DFT results

| formula | symmetry | theory | calculated band-gap energy [eV] | observed |
|---|---|---|---|---|
| CaB2O4 | C2/c, no. 15 | DFT-r2SCAN | 5.99 | - |
| LaTaON2 | Pm | DFT-r2SCAN | 1.64 | LaTaON2 (monoclinic perovskite, C2/m): band gap 1.95 eV (powder, UV-vis diffuse reflectance) |
| GeCN2 | R-3m | DFT-HSE06 | 1.61 | - |
| TiAs2O7 | C2 | DFT-HSE06 | 4.71 | - |
| Ag2SiF6 | Fm-3m, no. 225 | DFT-HSE06 | 4.55 | - |
| defect chalcopyrite HgAl2S4 | - | DD-r2SCANH with spin-orbit coupling | 3.70 | - |
| paratellurite (TeO2) | - | G0W0 with spin-orbit coupling | 4.50 | band gap 3.58 eV (powder, 295 K, diffuse reflectance) |
| AgP8I | P21/m, no. 11 | DFT-HSE06 | 0.90 | - |